Simulation summary

formula	space group	system	theory	remark	result	observed
Si5GeSn4	C2	Ga substituting for Si (site 5 of 5), 1 in 15	HSE06 hybrid DFT	-	calculated widest DOS gap near the Fermi level EF 0.332 eV; calculated occupied-unoccupied gap 0.000 eV	-
LiAlP2S6	No. 15	two-dimensional structure, 1 layer	mBEEF	-	E_vac − E_CBM 3.51 eV	-
PdSe6Br2	No. 2	-	r2SCAN+D3(BJ)	-	lattice parameter along the a axis 4.396 Å; b 7.596 Å; length of lattice vector c 8.025 Å	a = 4.395, b = 7.605, c = 7.992 Å (X-ray diffraction, on the paper's own axes)
Cu2GeS3	No. 44	substitutional As on the S site (As(S)) (next to 3 Cu and 1 Ge), 1 in 15	r2SCAN meta-GGA	-	DOS near EF (about ±0.4 eV) 0.196 states/eV per atom	-
intermetallic AgAuPdSn(11-20) surface	No. 156	4.6 Å film	r2SCAN meta-GGA	-	work function 4.65 eV	-
intermetallic ZrW4Mo5(101) surface	No. 123	6.2 Å film	rev-vdW-DF2	-	work function 3.84 eV	-
CoSbO4	No. 15	-	DFT (PBEsol)	-	largest atomic spin magnetic moment 1.587 μ_B	-
Ti6Zn5CoN2	Imma	far pair	MACE-MPA-0 (machine-learned potential)	-	energy of the pair relative to the two isolated defects -0.069 eV	-
intermetallic MoW2Pt6Cu3	No. 65	-	r2SCAN meta-GGA	-	average bond length from Mo to its 12 closest atoms 2.749 Å	-
LiSeAsS(010) surface	No. 8	7.9 Å film	HSEsol	-	calculated min. direct gap 1.240 eV	-
Nb8AsP7	Amm2	-	r2SCAN+rVV10	-	DOS near EF (about ±0.4 eV) 0.237 states/eV per atom	-
Hf2MnIn	P4/mmm	-	r2SCAN meta-GGA	-	volume per atom 18.4 Å^3/atom	-
HoAuPb	F-43m	(110) surface, 4.8 Å film	PBEsol+SOC	-	net spin moment 1.15 Bohr magnetons per atom	-
Sc5Co4Ga	P4/mmm	(110) surface, 4.4 Å film	HSE06 hybrid DFT	-	net spin moment 0.35 Bohr magnetons per atom	-
ordered Ba0.75Sr0.25O2	No. 71	-	SevenNet-l3i5+D3(BJ) (machine-learned potential)	-	volume per atom 16.2 Å^3/atom	-
intermetallic MgScIr2Ga2	-	(11-20) thin film, about 9 Å thick, with Ge for the outermost Ga	DFT (PBEsol)	doubtful	work function 4.40 eV	-